First-principles data

crystal  symmetry  case  method  remark  result  expt.
Mg2AuAl3  R-3m  -  HSE06  -  D(E) averaged from about 0.2 eV below to about 0.2 eV above EF 0.335 states/eV per atom  -
CaCo2Si2  I4/mmm  -  PBEsol  -  frequency of the lowest Γ-point optical mode (negative values denote imaginary frequencies) 217.0 cm⁻¹  -
Li3NbO4  #139  biaxial ε∥ = +1.5%, (110) plane  TM  -  calculated band gap 1.21 eV  -
MoN  P63/mmc  +0.5% uniaxial strain along [0001]  MACE-MPA-0 (machine-learned potential)  without LO-TO splitting  highest-frequency Γ mode without LO–TO splitting 616 cm⁻¹  -
lautite (CuAsS)  -  -  PET-OMat-S (machine-learned potential)  -  mean κ_lat (T = 300 K) 6.116 W/mK; average κL at 300 K (isotopically pure) 6.144 W/mK  -
InGaCdO4  #74  -  HSE03  -  calculated smallest direct gap 2.494 eV  -
tetragonal AgGaS2  -  +3% biaxial (110) strain at constant perpendicular cell length  PET-OMat-S (machine-learned potential)  without LO-TO splitting  highest-frequency Γ mode without LO–TO splitting 306 cm⁻¹  unstrained AgGaS2 (I-42d): highest zone-centre phonon = 368.3 cm⁻¹ (E(TO) mode)
Ta2NbIn  #123  -  PBEsol  -  C33 207.9 GPa; C44 93.24 GPa; polarization-averaged intraband plasma energy 3.857 eV; free-carrier plasma energy in the ab plane 4.160 eV; ⟨ρλ⟩ (orientational average) 15.44 10⁻¹⁶ Ω m²; resistivity–mean free path product in the basal plane 13.46 10⁻¹⁶ Ω m²  -
Na2Au2SnPbO4  #5  lattice parameters set to Ag2Au2SnPbO4 values  r2SCAN  -  calculated band gap 1.25 eV  -
Cs2PtF2Br2  #25  -  HSE06  -  calculated band gap 3.48 eV  -
BaSnN2  #122  -  mBJ  -  hole conductivity effective mass (directional harmonic mean) 1.473 m0  -
Be2Zn2TeSe3  #6  biaxial ε∥ = +2%, (100) plane  r2SCAN+SOC  -  strain energy 7.483 meV per atom; average in-plane stress (tensile positive) 2.731 GPa  -